Simulation summary

compound, space group, case, method, remark, result, experimental value
SrBaOS, "R3m, #160", -, PBE, -, minimum optical phonon frequency ω_min at the Γ point (imaginary modes negative) 74.76 1/cm; average ε_∞ 4.628; polarization-averaged long-wavelength refractive index 2.151; n_e − n_o 0.002, -
ordered NiGe0.5Si0.5, "Pmn21, #31", -, PBEsol, -, heat of formation -0.48 eV atom⁻¹, -
AlB3N4, Imm2, -, PBEsol+D3(BJ), -, CBM effective mass 0.66 mₑ, -
BaSnTi2O6, Amm2, -, PBE, -, volume 13.4 A^3/atom, -
NaLaPt10, P6/mmm, -, optB88-vdW, -, density of electronic states g(E) within roughly 0.4 eV on either side of the Fermi level 0.672 states/eV per atom, -
anti-ReO3 cuprous nitride, -, -2.4% uniaxial strain along [001], HSE06, -, computed minimum direct band gap 1.535 eV, "Cu3N (cubic anti-ReO3, Pm-3m): smallest direct gap 1.68 eV (film, 300 K, FTIR transmission and reflection)"
bismuth arsenide, "R3m, #160", on the lattice of BiSb, PBE, without LO-TO splitting, highest phonon wavenumber at q = 0 (without LO–TO splitting) 143 1/cm, -
BiAgCl4, "C2/m, #12", -, vdW-DF-C09, -, heat of formation -1.01 eV atom⁻¹, -
BaMn2As2, I4/mmm, at 20 GPa, SCAN, -, magnetization M 0.82 Bohr magnetons per atom, -
CuAgTi2, "P4mm, #99", -0.75% biaxial strain in the (001) plane, PET-OMat-S (machine-learned potential), -, energy relative to the unstrained structure 0.636 meV per atom; average in-plane stress (tensile positive) -0.841 GPa, -
bcc wolfram, -, -, PBE, -, bulk modulus B_0 305 GPa, bulk modulus 324 GPa
CoPdSbAs, Pmm2, -2.4% biaxial strain in the (001) plane, WC, -, density of electronic states g(E) within roughly 0.2 eV on either side of the Fermi level 0.580 states/eV per atom, -
gadolinium orthoaluminate, "R-3c, #167", -, PBEsol, -, volume 10.2 A^3/atom, "GdAlO3 (Pnma): volume 10.38 Å³/atom (295 K, diffraction)"
WTa7, "Im-3m, #229", +1.5% biaxial strain in the (001) plane, MACE-MPA-0 (machine-learned potential), -, energy relative to the unstrained structure 5.719 meV per atom; average in-plane stress (tensile positive) 3.250 GPa, -
AlGaInP3, "P63mc, #186", -, PET-OMat-S (machine-learned potential), -, "C44 34.09 GPa; ν_H 0.262; hardness (Vickers, empirical estimate) 6.013 GPa; longitudinal wave speed c_L in a polycrystal 5.758 km/s; transverse wave speed c_T in a polycrystalline solid 3.272 km/s; Debye temperature derived from elastic moduli 382.8 K", -
AlGa5N6, "R3, #146", +0.8% uniaxial strain along [0001], PBE, -, direction-averaged hole mass m_h (harmonic mean) 0.483 mₑ; energy relative to the unstrained structure 0.732 meV per atom; σ_uniaxial (tensile > 0) 2.646 GPa, -